Simulation summary

Task: estimate the PBEsol, with HSE06's band energies result for 2H-carborundum (carriers: both).
Answer: mobility of electrons along the most favourable axis, calculated with full matrix elements 2300 cm2/V·s, ab-plane electron mobility μe for tetragonal, trigonal or hexagonal symmetry 1400 cm2/V·s, c-axis electron mobility (tetragonal, trigonal or hexagonal) 2300 cm2/V·s, product of the electron mobility and the 3/2 power of the relative DOS effective mass 710 cm2/V·s, τm (electrons) 340 fs and magnitude of the Seebeck coefficient at an electron concentration of 10¹⁸ cm⁻³ in that model 370 μV K⁻¹

Task: estimate the r²SCAN result for monoclinic CaLuHf2N4 (space group P2/m).
Answer: magnetization M 0.00 μB/atom

Q: What does r2SCAN+U give for the (0001) surface of HgNiMn2O6 (space group R-3)?
A: The IP is 5.74 eV.

Q: What does HSE06 give for tetragonal Ge4SiO4Te2Se4 (space group I-4)?
A: The calculated lowest direct bandgap is 2.75 eV.

Task: estimate the HSE06 result for orthorhombic ZnGa2GeN4 (space group Pmn21).
Answer: calculated lowest direct bandgap 3.19 eV and calculated band gap with SOC 3.19 eV
Experiment gives ZnGa2GeN4 (alloy, P63mc) a band gap of 3.02 eV.

Task: estimate the r²SCAN result for orthorhombic GaP3N6 (space group Fdd2).
Answer: calculated density 3.77 g cm⁻³, energy relative to the most stable decomposition products -3 meV atom⁻¹ and energy of cohesion 4.65 eV atom⁻¹

Q: What does r²SCAN give for the CsCl-type MnNi(211) surface?
A: The vacuum work function is 4.23 eV.

Task: estimate the Boltzmann equation in PET-MAD, on a structure that the potential relaxed and DFT didn't result for BeGa2SnP4 (space group I-4) (temperature: 300).
Answer: MLIP-BTE fraction of phonon thermal conductivity arising from intermode tunneling at 300 K 0.17 %, four-phonon scattering fraction for heat-carrying phonons at 300 K (BTE, MLIP) 7.3 %, Λ at κ_cum/κL = 0.5 (MLP-based phonon BTE, 300 K) 510.2 nm, κL along a at 300 K (MLIP, BTE) 34.29 W/(m·K), BTE-calculated LTC along the b axis at 300 K using a machine-learning force field (MLFF) 34.29 W/(m·K) and lattice thermal conductivity along [001] at 300 K obtained by solving the BTE with MLIP force constants 28.03 W/(m·K)